Q: What does PBE+D3(BJ) give for Nb2W2S3Se5 (P3m1)?
A: The unit-cell parameter a is 3.298 Å and the unit-cell parameter c is 24.92 Å.

Task: estimate the GGA-PBEsol result for a (010)-oriented VTaO₅ surface (P2₁/m) (3.7-Å-thick slab).
Answer: surface energy γ 0.54 J m-2

Q: What does GGA-PBEsol give for substitutional S on the Se site (SSe) in Na₃AsSe₃ (P2₁3) (1 in every 12 substituted)?
A: The unit-cell parameter a is 8.790 Å, the average distance from the dopant site to its nearest neighbor is 2.271 Å and the change in average atomic volume is -0.816 %.

Task: estimate the r²SCAN result for a neutral Cu-on-Rh antisite (CuRh) in Rh₂CuSe₄ (I4₁/amd) (28-atom supercell, elemental reference states) (remark: doubtful: it includes the strain energy of another functional's geometry).
Answer: energy of formation 1.47 eV

Q: What does GGA-PBE give for the (010) surface of Nb2SC (Imm2) (4.8 Å film)?
A: The vacuum work function is 4.42 eV.

Q: What does SevenNet-l3i5 (machine-learned potential) give for substitutional N on the C site (NC) in wurtzite SiC (doped at 1 in 18, biaxially strained by +1.5% in the (0001) plane)?
A: The energy of substitution is -0.83 eV.

Q: What does r2SCAN+rVV10 give for a two-dimensional structure of As₂Se₃ (P2₁/c) (2 ML)?
A: The CBM depth below vacuum is 4.00 eV.

Task: estimate the r²SCAN result for a two-dimensional structure of Si₃H (Cl substitution at the outermost H sites).
Answer: CBM depth below vacuum 4.78 eV

Task: estimate the PBE+D3(BJ) result for ZrHf₂Se₆ (C2/m).
Answer: unit-cell parameter a 13.73 Å, b lattice parameter 3.727 Å, unit-cell parameter c 8.843 Å, density 7.013 g/cm3, average distance from each atom to its closest neighbor 2.669 Å and angle β between the conventional lattice vectors a and c 105.3 deg

Q: What does DFT-LDA give for a (112̄0)-oriented AlGa₃PAs₃ surface (R3m) (7.9-Å-thick slab)?
A: The CBM depth below vacuum is 4.21 eV.

Task: estimate the GGA-PBEsol result for a (010)-oriented ZrHfO₄ surface (P2₁/m) (5.4-Å-thick slab) (remark: doubtful: the cell's symmetry or starting geometry may have kept it from a lower structure).
Answer: average distance from each atom to its closest neighbor 2.068 Å, film thickness (nucleus to nucleus) 4.606 Å and shortest interatomic distance 2.009 Å

Task: estimate the DFT-LDA result for a (100)-oriented Be₂CaGe₂ surface (P4/nmm) (8.1-Å-thick slab).
Answer: vacuum work function 4.25 eV

Q: What does GGA-PBE give for a (001)-oriented CdCs₂F₄ surface (I4/mmm) (22.3-Å-thick slab)?
A: The CBM depth below vacuum is 1.52 eV.

Q: What does HSE06@PBE give for a (101̄0)-oriented wurtzite CdSe surface (11.2-Å-thick slab)?
A: The ionization potential is 6.21 eV.
As measured, CdSe (P63mc) has an ionisation energy of 6.6 eV (photoemission threshold).

Task: estimate the GGA-PBE result for a (110)-oriented zinc-blende CdTe surface (F4̄3m) (13.8-Å-thick slab).
Answer: ionization potential 5.19 eV
Experimentally, the (110) surface of CdTe (F-43m) has an ionisation energy of 5.8 eV ((110) face).

Task: estimate the PET-OMat-S (machine-learned potential) result for a neutral Sc-on-Y antisite (ScY) in InSc₂YN₄ (Pmm2) (+2% biaxial strain in the (001) plane of the ordered structure, 32-atom supercell, referenced to the pure elements).
Answer: energy of formation -0.30 eV

Task: estimate the GGA-PBE result for substitutional Mo on the Ti site (MoTi) in Ru₂NbTi (Fm3̄m) (dopant: Mo, 12.5%) (remark: doubtful).
Answer: electronic density of states near the Fermi level (within about 0.4 eV) 0.877 states/eV per atom and spin polarisation in the vicinity of the Fermi level 1.62 %

Task: estimate the SevenNet-l3i5 (machine-learned potential) result for a (112̄0)-oriented TiSiC₂ surface (P3m1) (4.9-Å-thick slab).
Answer: surface energy γ 1.76 J m-2

Q: What does PBE+D3 give for the (100) surface of InGaAlAs3 (Imm2) (8.3 Å film) (remark: doubtful: it includes the strain energy of another functional's geometry)?
A: The surface energy γ is 0.73 J m-2.

Q: What does r²SCAN give for substitutional O on the N site (ON) (next to 3 Mg and 1 Sn) in SnMgN₂ (R3m) (1 in every 14 substituted)?
A: The energy of substitution is -3.41 eV.

Q: What does GGA-PBEsol give for IrPt (P4/mmm)?
A: The electronic density of states near the Fermi level (within about 0.4 eV) is 1.298 states/eV per atom, the free-carrier plasma energy averaged over all directions is 8.690 eV, the ωp (basal plane) is 8.477 eV, the ωp ∥ c is 9.099 eV, the direction-averaged ρλ is 3.925 10⁻¹⁶ Ω m² and the basal-plane resistivity scaling figure of merit (ρ0λ) is 4.146 10⁻¹⁶ Ω m².

Q: What does PET-MAD-S 1.6+D3(BJ) (machine-learned potential) give for a sheet of ZrTe5 (Cmcm) (2 layers)?
A: The cleaving energy is 0.29 J m-2.

Q: What does GGA-PBEsol give for a (001)-oriented Pt2Mo-type Ni₂V surface (Immm) (11.3-Å-thick slab)?
A: The surface energy γ is 3.05 J m-2.

Task: estimate the r²SCAN result for a neutral In monovacancy (VIn) (site 1 of 5) in AlIn₅N₆ (P3m1) (periodic cell with 36 atoms) (remark: doubtful).
Answer: largest on-site spin moment 0.581 μ_B

Q: What does GGA-PBE give for substitutional Ga on the Cd site (GaCd) in NiCdS₂ (P3m1) (dopant: Ga, 11.1%)?
A: The total magnetization of the cell is 11.08 μ_B and the largest on-site spin moment is 0.868 μ_B.

Task: estimate the GGA-PBE result for a (010)-oriented Ni₃Te₂ surface (P2₁/m) (5.6-Å-thick slab).
Answer: computed E_gap 0.00 eV

Q: What does GGA-PBE give for a neutral Mg-on-Mo antisite (MgMo) in MoMgSr₂O₆ (I4/m) (periodic cell with 40 atoms) (remark: doubtful)?
A: The total magnetization of the cell is 4 μ_B and the largest on-site spin moment is 0.433 μ_B.

Task: estimate the GGA-PBE result for a (0001)-oriented Hf₃Sb surface (P6₃/mmc) (7.7-Å-thick slab).
Answer: average distance from each atom to its closest neighbor 3.058 Å, film thickness (nucleus to nucleus) 5.553 Å and shortest interatomic distance 3.039 Å

Task: estimate the r²SCAN result for V₂NbB₃ (I4/mmm).
Answer: electronic density of states near the Fermi level (within about 0.4 eV) 0.233 states/eV per atom

Task: estimate the GGA-PBEsol result for a neutral Si-on-Zr antisite (SiZr) (4-fold site) in Zr₂HfSiO₈ (I4̄) (24-atom supercell, elemental reference states).
Answer: energy of formation 3.07 eV

Q: What does GGA-PBEsol give for ZrBeB (P6̄m2)?
A: The electronic density of states near the Fermi level (within about 0.4 eV) is 0.443 states/eV per atom.

Q: What does GGA-PBEsol give for a neutral O interstitial (Oᵢ) in Zr₃Si₃N₈ (R3) (periodic cell with 28 atoms)?
A: The maximum change in position of a host atom is 0.785 Å.